Computed values

We ran r2SCAN on MnP-type NiSi (Pnma) and found that its K_0 is 181 GPa. In the lab, it shows a bulk modulus of 165 GPa (powder, 300 K, synchrotron X-ray diffraction in a diamond anvil cell). When La4Zn2TaVO12 (P-1) is calculated with r2SCAN+U, the K_0 is 159 GPa. We ran r2SCAN on ScZrFe3Al (P63mc) and found that its K_0 is 117 GPa. We ran r2SCAN on K₃Cu₂GeP₃ (Cmcm) and found that its K_0 is 47 GPa.